First-principles data

Q: What does r2SCAN give for HfZr5In3N3 (Cm)?
A: The theoretical energy gap is 0.00 eV.

Q: What does PBEsol give for Co3Si (P6_3/mmc) ((10-10) in-plane biaxial strain of +3%, no out-of-plane cell relaxation) (remark: without LO-TO splitting)?
A: The highest-frequency Γ mode without LO–TO splitting is 328 cm^-1.

Task: estimate the HSE12 result for ordered AgInSe0.5S1.5 (C2) ((001) biaxial strain, ε = +1.5%).
Answer: minimum optical phonon frequency ω_min at the Γ point (imaginary modes negative) 38.25 cm^-1

Task: estimate the LDA result for Sn3Si2Ge (Imm2) (-1.5% biaxial strain in the (001) plane).
Answer: minimum optical phonon frequency ω_min at the Γ point (imaginary modes negative) 62.29 cm^-1

Task: estimate the PBEsol result for La3AlS (Pm-3m) (on the lattice of La3ScS) (remark: without LO-TO splitting).
Answer: highest-frequency Γ mode without LO–TO splitting 352 cm^-1

Task: estimate the r2SCAN result for AuAgRu4Y6 (I4/mmm).
Answer: density 8.262 g/cm³, mean nearest-neighbour distance 2.952 Å, lattice parameter along the a axis 4.860 Å, c 21.15 Å, average distance between Au and its 14 nearest neighbours 3.272 Å and average distance between Ag and its 14 nearest neighbours 3.271 Å

Task: estimate the optPBE-vdW result for TiZrHfMg3N6 (C2) (remark: doubtful).
Answer: conduction-band effective mass 0.42 m_e

Experiment gives unstrained GaTe (C2/m) a volume of 29.94 Å³/atom (diffraction).
Q: What does r2SCAN+D3(BJ) give for monoclinic gallium monotelluride (C2/m) (+1.5% [010] uniaxial strain)?
A: The volume per atom is 30.7 Å³/atom.

Task: estimate the PET-OMat-S (machine-learned potential) result for Ca2InSn (P4/mmm).
Answer: minimum optical phonon frequency ω_min at the Γ point (imaginary modes negative) 47.03 cm^-1

Experiment gives NiS (P63/mmc) a volume of 13.60 Å³/atom (diffraction).
Task: estimate the PET-OMAD-S (machine-learned potential) result for alpha-NiS (P63/mmc).
Answer: volume per atom 12.7 Å³/atom

Q: What does LDA give for SiCO4 (P1)?
A: The conduction-band effective mass is 0.62 m_e.

Task: estimate the PBEsol0 result for NaCuHgHfSSe3 (P1).
Answer: volume per atom 25.7 Å³/atom